Calculated properties

BiSb3Se2Te4 (space group Cm), I substituting for Te (site 1 of 4), 1 in 12 | PBEsol+D3(BJ) | computed gap between the highest occupied and lowest unoccupied levels: 0.000 eV
Ge2Al2S5 (space group P-3m1, no. 164), sheet, 1L | LDA | ionization potential: 5.57 eV
SrZrO2 (space group R3m, no. 160) | PBEsol (remark: without LO-TO splitting) | top zone-centre optical mode: 536 cm⁻¹
Sn2PtS3Se3 (space group Cm, no. 8), sheet, 2-layer slab | r2SCAN+rVV10 | computed Eg: 1.19 eV
YScIn2N4 (space group Pmm2) | LDA | enthalpy of formation: -1.07 eV/atom
L12 Fe3Ni(111) surface, 8.3 Å thick | PBEsol | net magnetic moment μ: 2.16 μ_B/atom
GeSi9 (space group Cm, no. 8), neutral Si vacancy (site 9 of 9), Si-rich limit, 30-atom supercell | PBE (remark: doubtful: it includes the strain energy of another functional's geometry) | energy of formation: 3.33 eV
HfZr2S4Se2 (space group Cm) | PET-OMat-S+D3(BJ) (machine-learned potential) | mean atomic volume: 22.7 Å^3/atom
HfGeSi4N8 (space group P1, no. 1) | AM05 (remark: doubtful: it includes the strain energy of another functional's geometry) | formation energy referenced to the Cc phases of GeSi2N4 and HfSi2N4: 70.04 meV/atom
wurtzite aluminium antimonide(10-10) surface (space group P6_3mc, no. 186), 11.3 Å thick | PBE0@PBE | ionization potential: 5.51 eV; vs expt.: AlSb (phase not stated): ionisation energy = 5.22 eV (photothreshold)
hcp aluminium (space group P6_3/mmc, no. 194), neutral Al self-interstitial, 48-atom simulation cell, with respect to the elemental phases | PBEsol | energy of formation: 2.70 eV
Mo (molybdenum), (110) film, ca. 9 Å thick, outermost molybdenum exchanged for tungsten | PBEsol | near-Fermi-level density of states (DOS, window half-width ≈ 0.2 eV): 0.747 states/eV per atom
Ga2SeS, sheet | HSE06 (remark: doubtful) | ionization potential: 6.52 eV
LaMg2Al3 (space group P6/mmm, no. 191), Au-for-Mg substitution, site fraction 1/12 | PBEsol | substitution energy E_sub: -1.43 eV
rock-salt PbTe (space group Fm-3m), (001) surface, 9.8 Å film | HSE06 | computed lowest direct band-gap energy E_dir: 1.305 eV; vs expt.: bulk PbTe (rocksalt, Fm-3m): smallest direct gap = 0.32 eV (300 K, direct)
Ba2Ag2PBi(11-20) surface (space group P-6m2, no. 187), 9.4 Å thick | PBE+D3 | ionization potential: 3.53 eV
Pt2Ni3 (space group C2/m), (001) surface, 4.2 Å film | PBE | work function φ: 4.91 eV
Pt2GeSi(010) surface (space group P2_1/m, no. 11), 7.3 Å thick | PBE | near-Fermi-level density of states (DOS, window half-width ≈ 0.2 eV): 0.401 states/eV per atom
Pt3PdGe2Si2 (space group Pm, no. 6), Ga-for-Ge substitution (site 2 of 2), with 25% gallium | PBEsol | near-Fermi-level density of states (DOS, window half-width ≈ 0.4 eV): 0.238 states/eV per atom
H2CdO2 (space group P-3m1), sheet, 1 layer | GLLB-SC | computed Eg: 5.27 eV; vs expt.: H2CdO2 (P-3m1): band gap = 4.45 eV (nanostructure, 40 nm, optical absorption)
In2Ga3As5(11-20) surface (space group R3m, no. 160), 8.2 Å thick | PET-OMAD-S (machine-learned potential) | surface energy γ: 0.54 J/m2
GeSi5N8 (space group Pm, no. 6), neutral antisite Ge on the Si sublattice (site 3 of 5), 28-atom supercell | PBEsol | mean outward displacement of first-shell atoms from the defect site: 0.071 Å | maximum host-atom displacement Δr_max: 0.080 Å
ZrC (zirconium(IV) carbide) (space group P6_3/mmc, no. 194) | PBE | mean atomic volume: 15.4 Å^3/atom; vs expt.: ZrC (Fm-3m): volume = 12.98 Å³/atom (298 K, diffraction)
KBiF6 (potassium hexafluorobismuthate(V)) (space group Ia-3, no. 206) | PBE | enthalpy of formation: -2.22 eV/atom